{"compound": "CdPbS2", "space_group": "P4/mmm, tetragonal", "method": "LAK", "electronic DOS in a window of about ±0.2 eV centered on the Fermi energy [states/eV per atom]": 0.073}
{"compound": "MoSe4Sn", "space_group": "P2/m, monoclinic", "method": "MACE-MPA-0 (machine-learned potential)", "remark": "doubtful: it includes the strain energy of another functional's geometry", "formation energy from the elements [eV/atom]": -0.30}
{"compound": "L10 NiCu", "space_group": "P4/mmm", "method": "LDA", "Fermi velocity averaged over the Fermi surface [10⁵ m/s]": 2.959}
{"compound": "Cd2BeSe3", "space_group": "P3m1", "method": "GW (G0W0 from LDA)", "computed direct band gap [eV]": 1.599}
{"compound": "beta-platinum dioxide", "space_group": "Pnnm, orthorhombic", "method": "PBE", "lowest zone-centre optic mode frequency (negative when imaginary) [cm^-1]": 170.0}
{"compound": "hafnium oxide (HfO2)", "space_group": "C2/m, monoclinic", "method": "PBEsol", "CBM effective mass [m_e]": 2.59}
{"compound": "MoS3SeW", "space_group": "P3m1, trigonal", "system": "under +2.25% shear between [1-100] and [11-20]", "method": "PBE+D3(BJ)", "computed direct band gap [eV]": 1.637}
{"compound": "hexagonal diamond silicon", "system": "-1% [1-100] uniaxial strain", "method": "GW (G0W0 from PBE)", "computed bandgap energy [eV]": 0.79, "measured": "unstrained Si (4-layer polytype, P63/mmc): band gap = 1.2 eV (optical transmission)"}